Computed values

Hg3GaOF7 (P3m1) by an optimally tuned hybrid with spin-orbit coupling -> computed energy band gap 3.40 eV
rhombohedral strontium carbonate (R3m) by r2SCAN -> computed energy band gap 5.12 eV
tetragonal AgGeInSe$_4$ (I$\bar{4}$) by r2SCAN -> computed energy band gap 1.49 eV; vs experimental value: AgGeInSe4 (tetragonal): band gap 1.58 eV
Ag3AsBr6 (C2/m, No. 12) by HSE06 -> computed energy band gap 2.54 eV
Rb2Ca(TeO3)2 (R-3m) by r2SCAN -> computed energy band gap 4.14 eV
orthorhombic AlGaPt$_2$Ta$_2$ (Cmcm) by HSE06 -> computed energy band gap 0.00 eV
hexagonal sodium hydride (P6$_3$/mmc) by HSE06 -> computed energy band gap 3.42 eV
monoclinic CaF$_2$MoO$_3$ (Cc) by HSE06 -> computed energy band gap 4.24 eV
orthorhombic CdCl$_3$In (Pnma) by r2SCAN+rVV10 -> computed energy band gap 2.45 eV
monoclinic Mg$_2$S$_6$Zr$_3$ (C2/m) by r2SCAN -> computed energy band gap 0.00 eV
KGeTaS5 (P1, No. 1) by HSE06 -> computed energy band gap 2.06 eV
trigonal yttrium oxysulfide by evGW0 -> computed energy band gap 4.86 eV; vs experimental value: band gap 4.7 eV
tetragonal strontium hydride iodide (P4/nmm) by r2SCAN+rVV10 -> computed energy band gap 3.65 eV
LiSbTe2 (R-3m) by DD-RSH-CAM with spin-orbit coupling -> computed energy band gap 0.81 eV
tetragonal SnZr$_7$ (P4/mmm) by r2SCAN -> computed energy band gap 0.00 eV
orthorhombic tin monoxide (Cmcm) by HSE06 -> computed energy band gap 2.00 eV; vs experimental value: SnO (P4/nmm): band gap 0.7 eV
rhombohedral AlIn$_2$Li$_5$Mg$_2$ (R$\bar{3}$m) by PBEsol -> computed energy band gap 0.00 eV
orthorhombic potassium diiodoargentate (Pnma) by HSE06 -> computed energy band gap 3.32 eV
monoclinic FeSe$_2$Tl (C2/m) by HSE06 -> computed energy band gap 1.67 eV; vs experimental value: band gap 0.68 eV (electrical conductivity vs temperature)
hexagonal Ga$_4$In$_2$O$_9$ (P6$_3$/mcm) by r2SCAN -> computed energy band gap 2.27 eV
orthorhombic Br$_3$CaIn (Cmcm) by vdW-DF-cx -> computed energy band gap 2.91 eV
rhombohedral CaO$_2$Sr (R$\bar{3}$m) by HSE06 -> computed energy band gap 4.95 eV
cubic SnTeTh$_2$ (Fm$\bar{3}$m) by r2SCAN -> computed energy band gap 0.00 eV
LiInGeTe4 (I-4) by an optimally tuned hybrid with spin-orbit coupling -> computed energy band gap 1.71 eV
monoclinic BeO$_6$V$_2$ (C2) by DD-r2SCANH -> computed energy band gap 6.13 eV
monoclinic Br$_3$SbZn$_3$ (Pm) by DD-RSH-CAM with spin-orbit coupling -> computed energy band gap 2.21 eV
rhombohedral BiErO$_3$ (R3c) by r2SCAN (remark: 4f levels left out) -> computed energy band gap 3.56 eV
orthorhombic BaFO$_3$V (Pnma) by HSE06 -> computed energy band gap 4.47 eV
α-ZrNCl (Pmmn) by HSE06+D3 -> computed energy band gap 2.94 eV; vs experimental value: ZrNCl (R-3m): band gap 2.5 eV
Na3AlF6 (R-3) by HSE06 -> computed energy band gap 9.16 eV
rhombohedral CaO$_6$Ti$_2$Zn (R3) by DD-r2SCANH with spin-orbit coupling -> computed energy band gap 5.05 eV
orthorhombic LiNSr (Pnma) by DD-r2SCANH with spin-orbit coupling -> computed energy band gap 2.10 eV